DFT results

Formula & Space group & System & expt. & Theory & V/N [Å³ per atom] \\
\hline
γ-TiCu & P4/nmm, tetragonal & (001) biaxial strain, ε = +1.5% & unstrained TiCu (P4/nmm): volume = 14.22 Å³/atom (diffraction) & LDA & 13.6 \\
B6N5Sb & Amm2 & - & - & GFN1-xTB (tight binding) & 10.4 \\